Computed values

Crystal, Space group, System, Functional, Mean atomic volume [Å3/atom], measured
rhombohedral Nb4ZrN5 (niobium zirconium nitride), #166, at 6 gigapascals, DFT-LDA, 10.4, -
trigonal InSn intermetallic, #156, -, DFT (PBEsol), 25.9, -
trigonal Co2NiSi6 (cobalt nickel silicide), #164, at 4 gigapascals, GFN1-xTB (tight binding), 13.6, -
anti-CdI2-type Ti2O, P-3m1, -4.5% biaxial strain in the (0001) plane, PET-OMAD-S (machine-learned potential), 11.3, -
tetragonal K2Ca2AsSb, #99, -, MACE-MPA-0 (machine-learned potential), 35.5, -
H2CdO2, P-3m1, -0.5% biaxial strain in the (0001) plane, PBE+D3(BJ), 9.9, unstrained H2CdO2 (Cm): volume 9.85 Å³/atom (diffraction)
tetragonal TaNbRu6 intermetallic, #123, -0.8% (001) biaxial strain, PET-MAD-S 1.6 (machine-learned potential), 14.5, -
trigonal CdHgZnS3 (cadmium mercury zinc sulfide), #156, -, Stillinger-Weber (force field), 23.1, -
hexagonal WMoSe2Te2, #187, -, r²SCAN+D3(BJ), 22.8, -
BaPbHfZrO6, Pmmm, -2% uniaxial strain along [010], DFT (PBEsol), 14.2, -
NiAs-type nickel sulphide, -, -, r2SCAN meta-GGA, 13.2, volume 13.60 Å³/atom (diffraction)
hexagonal MoSSe, #187, -2.25% (0001) biaxial strain, DFT-LDA, 17.6, -